PBE0@PBE gives hexagonal MoSSe [P-6m2] a calculated largest gap near EF of 1.817 eV and a calculated electronic gap between occupied and empty levels of 1.817 eV. When MoSSe (Janus 1H monolayer, P3m1) is measured, the optical gap is 1.75 eV (monolayer, 77 K, photoluminescence).
vdW-DF-cx predicts that a freestanding sheet of monoclinic PtVSe2Te2 [Cm] (1 monolayer) has a N(E) within ~0.2 eV of EF of 0.500 states/eV per atom, a degree of spin polarisation around EF of 54.40 % and a largest on-site spin moment of 1.049 μB.
PBE gives a (0001) film of SiO2 (about 9 Å thick) a unit-cell edge length a of 5.023 angstrom, a b lattice parameter of 8.700 angstrom, an average nearest-neighbour interatomic distance of 1.599 angstrom and a thickness between the outermost atoms of 8.434 angstrom.
SCAN predicts that a (010) slab of monoclinic In3PAsSb [Cm] (6.5 Å slab) has an electron affinity of 4.44 eV.
vdW-DF-cx predicts that As at the S position (site 1 of 4) in monoclinic MoNbS4 [Cm] (1 of 24 replaced) (remark: doubtful: it includes the strain energy of another functional's geometry) has a substitution energy E_sub of 2.19 eV.
SevenNet-0 (machine-learned potential) predicts that Ge at the Sb position (next to 1 B) in monoclinic ordered In1.5Al0.5BSb3 [P2] (1 of 12 replaced) has a substitution energy E_sub of 0.14 eV.
r2SCAN predicts that Cr at the Sn position in triclinic Sn2Cd2GeO8 [P-1] (1 of 4 replaced) has a net spin magnetization integrated over the cell of 1.998 μB and a largest on-site spin moment of 2.100 μB.
PET-OMat-S (machine-learned potential) gives monoclinic ordered Si1.5Ge0.5C [Cc] an atomic volume of 13.4 A^3/atom.
LDA predicts that a neutral Ge-site vacancy (site 4 of 5) in rhombohedral ordered Sn0.375Ge0.625 [R3m] (32-site supercell) has a N(E) within ~0.4 eV of EF of 0.233 states/eV per atom.
MACE-MPA-0 (machine-learned potential) gives triclinic In4AsPO10 [P1] a Hill shear modulus of 42.44 GPa, a Young's modulus (Voigt–Reuss–Hill average) of 109.1 GPa, a highest phonon frequency at q = 0 for the cell used in the calculation of 975.9 1/cm, a formation energy referenced to the P-1 phases of In2PO5 and In2AsO5 of 1.407 meV per atom, a VRH Poisson's ratio of 0.285 and an aggregate compressional wave velocity VP of 5.043 km s⁻¹.
PBEsol predicts that monoclinic AlGa4P2N3 [Cm] has a formation energy referenced to the Imm2 phases of Ga4AlP5 and Ga4AlN5 of 203.7 meV per atom.
RPBE gives neutral interstitial O in monoclinic Si2GeO6 [C2] (36-atom supercell, referenced to the pure elements) (remark: doubtful: it includes the strain energy of another functional's geometry) a formation energy of 2.25 eV.